When CdLiCsS2 in I-4m2, no. 119 is calculated with r2SCAN, the lattice thermal conductivity (κxx + κyy + κzz)/3 at 300 K is 1.468 W/m·K, the 300 K lattice thermal conductivity (LTC) transverse to the c axis is 1.753 W/m·K, the phonon thermal conductivity along the c-axis at 300 K is 0.898 W/m·K and the lattice thermal conductivity (κxx + κyy + κzz)/3 at 300 K with one isotope per element is 1.479 W/m·K. We ran PBEsol on MoC in Cmcm, no. 63 (8 GPa) (remark: without LO-TO splitting) and found that its highest-frequency Γ mode without LO–TO splitting is 580 cm^-1. When ZrScN in P-6m2, no. 187 (+1.5% isotropic strain within the (11-20) plane) is calculated with r2SCAN, the lowest zone-center optical phonon frequency (negative if imaginary) is 41.58 cm^-1. We ran TM on RuZrI6 in P31m, no. 157 (remark: doubtful) and found that its hole conductivity effective mass (directional harmonic mean) is 7.579 m₀. We ran rVV10 on RuCr4 in I4/m, no. 87 and found that its average DOS within approximately ±0.2 eV of the Fermi level is 1.187 states/eV per atom. When full-Heusler SnCo2Sc (+1.5% isotropic strain within the (001) plane) is calculated with HSE06, the net magnetization is 0.8 μB/atom. Measurements on unstrained SnCo2Sc (Fm-3m) find a saturation moment per atom of 0.255 μB (at 4.2 or 5 K). We ran SCAN on Cd2Mg2Se3Te in Pm, no. 6 (remark: doubtful: it includes the strain energy of another functional's geometry) and found that its formation energy is -1.0 eV/atom. We ran PBEsol on zinc-blende MnN and found that its V/N is 9 Å^3/atom. When Ti2VPd3Ge3 in Amm2 is calculated with PBEsol (remark: not the ground state; doubtful), the V/N is 15 Å^3/atom. When stibnite-type Bi2S3 (-0.75% isotropic strain within the (100) plane) is calculated with MACE-MPA-0+D3(BJ) (machine-learned potential), the V/N is 24 Å^3/atom. Measurements on unstrained Bi2S3 (Pnma) find a volume of 25.11 Å³/atom (diffraction). When CuAg2C3N3S3 in Cm (+1.2% biaxial strain in the (001) plane) is calculated with HSE12s, the computed energy band gap is 3.4 eV. We ran WC on Pb2CsF5 in I4/mmm, no. 139 (+1.6% [100] uniaxial strain, lateral dimensions fixed) and found that its computed energy band gap is 3.5 eV. When PbSr3S4 in P4/mmm, no. 123 is calculated with TPSS (remark: doubtful: it includes the strain energy of another functional's geometry), the formation energy is -1.8 eV/atom. We ran HSE06 on SnNiSc in F-43m, no. 216 (remark: doubtful: it includes the strain energy of another functional's geometry) and found that its formation energy is -0.7 eV/atom. When 1T-HfSe2 in P-3m1 (-1% uniaxial strain along [0001]) is calculated with SCAN+rVV10, the computed lowest direct bandgap is 1.694 eV. Experimentally, unstrained HfSe2 (1T, P-3m1) has a smallest direct gap of 2.02 eV (reflectivity). We ran HSE06+BSE on ZnRuK2C6N6 in Fm-3m, no. 225 and found that its binding energy of the lowest zero-momentum exciton is 1.301 eV, its energy of the lowest optically active exciton is 4.419 eV and its refractive index at 589 nm including excitonic effects is 1.815. We ran PBEsol on IrKSe2 in R-3m, no. 166 and found that its elastic stiffness c13 is 36.81 GPa, its elastic stiffness c33 is 65.56 GPa, its elastic stiffness c44 is 29.64 GPa, its Voigt-Reuss-Hill Poisson ratio ν_VRH is 0.266, its polycrystalline longitudinal elastic wave velocity vl is 3.854 km/s and its S-wave velocity of the polycrystalline material is 2.177 km/s. When KHCl2 in I4/mcm, no. 140 (constrained to the KHBr2 lattice) is calculated with r2SCAN+D3(BJ), the lowest zone-center optical phonon frequency (negative if imaginary) is 48.03 cm^-1, the ⟨ε∞⟩ is 2.292, the n∞ (orientational average) is 1.514 and the refractive index difference ne − no is -0.116. When GeBi2SeTe3 in R3m, no. 160 (ε_biax = +3.6% in the (11-20) plane, all other strains zero) is calculated with HSE06, the computed lowest direct bandgap is 0.338 eV. We ran LDA on FeSb2 in I4/mcm, no. 140 (constrained to the FeBi2 lattice) and found that its net magnetization is 0.8 μB/atom. We ran rVV10 on Sn3SSe5 in P3m1 and found that its V/N is 26 Å^3/atom. When GaZnTaSi in I-4m2, no. 119 is calculated with PBEsol, the phonon-limited basal-plane resistivity at 300 K is 34.75 micro-ohm cm, the phonon-limited electrical resistivity ρc at 300 K is 37.39 micro-ohm cm, the electron-phonon mass enhancement parameter λ is 0.575 and the mean free path le of conduction electrons at 300 K is 4.828 nm. We ran r2SCAN on NiAu2Zn3 in P4/mmm and found that its V/N is 14 Å^3/atom. When MgCuAl4 in C2/m is calculated with r2SCAN, the lowest zone-center optical phonon frequency (negative if imaginary) is 66.41 cm^-1. When LuYSi2O7 in C2, no. 5 is calculated with LDA, the hole conductivity effective mass (directional harmonic mean) is 2.582 m₀ and the energy relative to the composition-weighted average of Y2Si2O7 and Lu2Si2O7 in their C2/m forms is -0.509 meV/atom. When ZnCdMgSe3 in Imm2, no. 44 is calculated with r2SCAN, the V/N is 26 Å^3/atom. We ran MACE-MPA-0 (machine-learned potential) on B2AsN in P-4m2 (+0.5% biaxial strain in the (001) plane) (remark: doubtful: it relaxed to a cell whose proportions differ from the given one's by over 8%; without LO-TO splitting) and found that its highest-frequency Γ mode without LO–TO splitting is 772 cm^-1. When Sn2MgBeSb4 in I-42m, no. 121 is calculated with PBE0, the V/N is 31 Å^3/atom. When Ru2LiSi in Fm-3m, no. 225 is calculated with r2SCAN, the average DOS within approximately ±0.2 eV of the Fermi level is 0.940 states/eV per atom and the avg. Fermi velocity vF is 5.389 10⁵ m/s. We ran HSE06 on BeZnPb2As4 in I-4 and found that its V/N is 25 Å^3/atom. We ran GW (G₀W₀@r2SCAN) on Al2InScN4 in C2/m, no. 12 (-0.8% isotropic strain within the (100) plane) and found that its computed energy band gap is 3.3 eV. We ran GW (G₀W₀@HSE06) on Al3GaSbAs3 in R3m, no. 160 and found that its computed energy band gap is 1.3 eV.